Computed values

According to SevenNet-0 (machine-learned potential), rock-salt YAs (Fm-3m) has a polycrystalline longitudinal sound velocity of 4.665 km s⁻¹, a transverse sound velocity v$_{t}$ of the polycrystalline aggregate of 2.518 km s⁻¹ and a Debye temperature Θ$_{D}$ from the average sound velocity of 286.3 K.
According to HSE06@PBE, Mg2HgSe2S (Cmc21) has a calculated E$_{g}$ of 2.48 eV.
At the DFT (LDA) level, Mn$_{2}$AlP$_{3}$ (P-6m2, hexagonal) (at 9 GPa) shows an electronic density of states near the Fermi level (within about 0.2 eV) of 0.736 states/eV per atom.
At the DFT (LDA) level, SiO2 (Pna21) (-2.25% uniaxial strain along [001], other dimensions held) shows a calculated E$_{g}$ of 5.46 eV. Experiment gives unstrained SiO2 (quartz, P3121) a band gap of 9.0 eV (approximate).
At the DFT-PBE level, SbAlP$_{2}$ (P-4m2, tetragonal) shows a mean atomic volume of 25.3 Å³/atom.
According to DFT (r2SCAN), In (I4/mmm) has a mean atomic volume of 26.2 Å³/atom. Measurements on it find a volume of 26.02 Å³/atom (diffraction).
At the GFN1-xTB (tight binding) level, BN (P-6m2) (+1.5% uniaxial strain along [11-20]) (remark: without LO-TO splitting) shows a maximum zone-center phonon frequency (no LO-TO splitting) of 1236 cm^-1. When unstrained BN (hexagonal layered (h-BN), P63/mmc) is measured, the highest zone-centre phonon is 1365 cm⁻¹ (powder, Raman spectroscopy).
At the hybrid DFT (HSE06) level, Ge$_{2}$Si (Pmn2$_{1}$, orthorhombic) shows a calculated E$_{g}$ of 1.06 eV.